compound	space group	case	experiment	theory	result
Ce2CoSb4	P-4m2	-	-	r2SCAN+rVV10	shear elastic modulus 40 GPa; elastic modulus (E) 100 GPa
Y-Ni-Ir compound Y4Ni3Ir	#25	-	-	r2SCAN	average energy of a set of vacancies 1.68 eV
Ca3Rh7B2	R-3m	-	-	r2SCAN	cell volume per atom 15.6 A^3/atom
La-Sc-Al compound La3ScAl8	#160	-	-	r2SCAN	shear elastic modulus 47 GPa; elastic modulus (E) 117 GPa
ordered Mg0.25Cd0.75Se	#215	-	-	r2SCAN	shear elastic modulus 16 GPa; elastic modulus (E) 43 GPa
Ti-Nb-In compound TiNb4In	#38	-	-	r2SCAN	ρ 8.07 g/cc; crystal binding energy relative to isolated atoms 5.54 eV per atom; N(EF) 0.85 per eV per atom
UNi2	P63/mmc	(11-20) surface	-	r2SCAN	surface formation energy 2.03 J m-2
calcium tin nitride (CaSnN2)	#33	(110) surface plane	-	r2SCAN+rVV10	surface formation energy 1.48 J m-2
magnesium cadmium zinc telluride (Mg4Cd11ZnTe16)	#121	-	-	HSEsol	formation enthalpy -0.66 eV per atom
yttrium hafnium boride (YHf44B90)	#65	-	-	r2SCAN	cell volume per atom 9.9 A^3/atom
4H-BaRuO3	P63/mmc	-	BaRuO3 (R-3m): volume = 13.78 Å³/atom (diffraction)	r2SCAN	cell volume per atom 13.7 A^3/atom
Ta-Mo-Mn compound Ta5Mo4Mn	#12	-	-	r2SCAN	net magnetic moment μ 0.00 Bohr magnetons per atom